| Compound | Symmetry | System | Functional | Result | expt. |
|---|---|---|---|---|---|
| TeSe | P3121, No. 152 | (10-12) slab | r²SCAN+rVV10 | surface energy per unit area 0.30 J/m² | - |
| CaY5Ag6 | Cmmm, No. 65 | (0 2 1) slab | r2SCAN | work function 2.95 eV | - |
| Ba2ZnP2 | Ibam, No. 72 | - | the study of doping limits (r²SCAN+rVV10, against HSE06's band edges) | EC − EF at the n-type doping limit 0.069 eV; lowest Fermi level attainable by p-type doping, referenced to the VBM -0.17 eV | - |
| weberite-type La3TaO7 | - | - | r²SCAN+rVV10 | modulus of elasticity in shear 73 GPa; tensile modulus 185 GPa | - |
| Sc3PtGe3 | C2/m, No. 12 | (1 1 3) slab | r2SCAN | work function 4.24 eV | - |
| Ba3P4 | Fdd2, No. 43 | - | HSE06 | calculated direct band gap 1.09 eV; calculated fundamental gap including spin–orbit effects 1.09 eV | - |
| Y3Zn2Al | P-3m1, No. 164 | (0001) slab | r²SCAN+rVV10 | work function 3.40 eV | - |
| BaPtSn3 | Cmmm, No. 65 | - | r²SCAN+rVV10 | formation energy per atom -0.67 eV/atom | - |
| spinel ZnRh2O4 | - | - | a fit to the RPA's screening (on r²SCAN's bands) | inverse screening length 1.45 Å⁻¹ | - |
| beta-USi2 | P6/mmm, No. 191 | - | PBEsol | modulus of elasticity in shear 73 GPa; tensile modulus 186 GPa | - |
| Cu2CdSiTeSe3 | Cm, No. 8 | - | HSE06 | calculated bandgap 1.41 eV | - |
| h-YInO3 | - | - | r²SCAN+rVV10 | atomic volume 13.9 A^3/atom | volume 13.86 Å³/atom (diffraction) |